Calculated properties

ScZn3P3 in P63/mmc | hybrid DFT (HSE06) | optical permittivity ε_opt: 11.9 | refraction index: 3.44 | optical anisotropy Δn: 0.010 | sub-bandgap reflectance: 0.302 | electronic part of the polarisability (α_el): 23.9 Å³ per formula unit
CaTi2O5 in Cmcm | DFT (r2SCAN) | optical permittivity ε_opt: 3.43 | lattice contribution to the static dielectric constant: 5.34 | refraction index: 1.85 | optical anisotropy Δn: 0.064 | sub-bandgap reflectance: 0.089 | electronic part of the polarisability (α_el): 12.7 Å³ per formula unit
Na2UTeO7 in Ama2 | DFT (r2SCAN) | optical permittivity ε_opt: 3.73 | lattice contribution to the static dielectric constant: 9.11 | refraction index: 1.93 | optical anisotropy Δn: 0.114 | sub-bandgap reflectance: 0.101 | electronic part of the polarisability (α_el): 16.8 Å³ per formula unit
KSbP2Se6 in P21 | r²SCAN and r²SCAN+rVV10 | optical permittivity ε_opt: 6.74 | lattice contribution to the static dielectric constant: 5.18 | refraction index: 2.60 | optical anisotropy Δn: 0.105 | sub-bandgap reflectance: 0.197 | electronic part of the polarisability (α_el): 43.1 Å³ per formula unit
CaAg2F12 in P-4m2 | hybrid DFT (HSE06) | optical permittivity ε_opt: 2.85 | refraction index: 1.69 | optical anisotropy Δn: 0.040 | sub-bandgap reflectance: 0.066 | electronic part of the polarisability (α_el): 20.5 Å³ per formula unit
ReO3F in P2/c | r²SCAN and r²SCAN+rVV10 | optical permittivity ε_opt: 3.37 | lattice contribution to the static dielectric constant: 3.42 | refraction index: 1.84 | optical anisotropy Δn: 0.177 | sub-bandgap reflectance: 0.087 | electronic part of the polarisability (α_el): 7.12 Å³ per formula unit
wurtzite-stannite Cu2ZnGeS4 in Pmn21 | hybrid DFT (HSE06) | optical permittivity ε_opt: 6.56 | refraction index: 2.56 | optical anisotropy Δn: 0.104 | sub-bandgap reflectance: 0.192 | electronic part of the polarisability (α_el): 23.0 Å³ per formula unit; vs experiment: Cu2ZnGeS4 (I-4): refractive index 2.65 (at 886 nm, variable-angle spectroscopic ellipsometry); Cu2ZnGeS4 (phase not stated): electronic permittivity 6.3 (Sellmeier extrapolation to infinite wavelength, spectroscopic ellipsometry)
Cs6K3AlSb4 in P6_3/mmc | r²SCAN and r²SCAN+rVV10 | optical permittivity ε_opt: 6.02 | lattice contribution to the static dielectric constant: 4.57 | refraction index: 2.45 | optical anisotropy Δn: 0.293 | sub-bandgap reflectance: 0.177 | electronic part of the polarisability (α_el): 88.9 Å³ per formula unit